Simulation summary

## PbSnBr$_6$ (space group R3, No. 146)
PBE+D3(BJ) results
bulk modulus: 12 GPa

## TeMoO6 (space group P4mm)
SevenNet-l3i5 (machine-learned potential) results
shear modulus (Hill average): 100.0 GPa
Young's modulus (Hill average): 243.8 GPa
elastic constant C11: 292.9 GPa
elastic constant C12: 166.3 GPa
elastic constant C13: 20.00 GPa
elastic constant C33: 315.5 GPa

## GeSi$_2$ (space group Imm2, No. 44), under an applied pressure of 0.5 GPa
LDA results
remark: without LO-TO splitting
top optical phonon: 493 cm-1

## YScAl$_2$P$_4$ (space group R$\bar{3}$m, No. 166)
PET-OMAD-S (machine-learned potential) results
remark: without LO-TO splitting
top optical phonon: 359 cm-1

## Co3NiGe4 (space group R3), +1.6% biaxial strain in the (0001) plane, other dimensions held
LDA results
remark: doubtful: the k-mesh, or the interpolation on it, may be too coarse
density of states within about 0.2 eV of the Fermi level: 0.436 states/eV per atom

## HfTiSe$_4$ (space group P2$_1$/m, No. 11)
PBEsol results
mean distance from the Se site to its first shell of neighbours: 2.657 Å

## In2Ga3P3As2 (space group Cm)
LDA results
remark: doubtful: the gap is so narrow that the bands may be inverted
hole mass (harmonic mean over directions): 0.060 m_e

## Ni$_3$Cu$_2$Al$_5$ (space group P4/mmm, No. 123), +3% axial strain in the [110] direction
LDA results
remark: doubtful: the k-mesh, or the interpolation on it, may be too coarse
density of states within about 0.2 eV of the Fermi level: 0.268 states/eV per atom

## HfVS$_4$ (space group C2/m, No. 12), collinear AFM, moments changing sign from one (010) plane to the next
PBE+D3(BJ) results
density: 5.221 g/cm³
mean distance to the nearest neighbour: 2.412 Å

## TiVO$_4$ (space group Cmmm, No. 65), -0.5% (010) biaxial strain
PET-OMat-S (machine-learned potential) results
energy relative to the unstrained cell: 0.901 meV/atom
mean in-plane stress, positive in tension: -2.787 GPa

## Ni$_2$GeSi (space group P4/mmm, No. 123)
LAK results
remark: doubtful: it includes the strain energy of another functional's geometry
energy of formation: -0.02 eV/atom

## ZrPtSe$_4$ (space group P2/m, No. 10)
r2SCAN+rVV10 results
calculated band gap: 0.26 eV

## CaC2-type strontium carbide
PBE results
lowest optical phonon at the zone centre (negative if imaginary): 180.6 cm⁻¹

## CaPbPt$_3$O$_8$ (space group R3m, No. 160)
MACE-MPA-0 (machine-learned potential) results
bulk modulus: 107 GPa

## SrTiNi$_2$Bi$_2$ (space group R3m, No. 160)
PET-OMat-S (machine-learned potential) results
volume: 23.1 Å³/atom

## FeCoAu (space group Pmm2, No. 25)
PBEsol results
energy of formation: 0.15 eV/atom

## YInN$_2$ (space group P4/mmm, No. 123)
WC results
volume: 13.7 Å³/atom

## magnesium germanium nitride (MgGeN$_2$) (space group R3m, No. 160)
r2SCAN results
shear modulus (Hill average): 73.33 GPa
Young's modulus (Hill average): 188.7 GPa
elastic constant C11: 284.9 GPa
elastic constant C12: 94.15 GPa
elastic constant C13: 60.52 GPa

## Mn$_4$O$_3$F$_5$ (space group Imm2, No. 44)
PBE+U results
lattice constant a: 6.255 Å
lattice constant b: 7.215 Å
lattice constant c: 6.435 Å

## CrW$_2$CN$_2$ (space group Amm2, No. 38), -0.5% axial strain in the [100] direction
PET-OMat-S (machine-learned potential) results
energy relative to the unstrained cell: 0.580 meV/atom
uniaxial stress, positive in tension: -3.783 GPa

## Ru$_2$Cu$_3$Al$_5$ (space group P4/mmm, No. 123)
SevenNet-l3i5 (machine-learned potential) results
bulk modulus: 142 GPa

## Sr$_4$CuCoN$_4$ (space group C2/m, No. 12), under biaxial strain of +1% in the (001) plane, other dimensions fixed
RPBE results
energy relative to the unstrained cell: 1.838 meV/atom
mean in-plane stress, positive in tension: 1.497 GPa

## cubic perovskite potassium niobate
HSE06@PBE results
calculated band gap: 3.40 eV

## BST50 (BaSrTi$_2$O$_6$) (space group P4/mmm, No. 123)
HSEsol results
calculated band gap: 3.22 eV
observed: BaSrTi2O6 (alloy, Pm-3m): band gap 3.46 eV (film, optical absorption edge)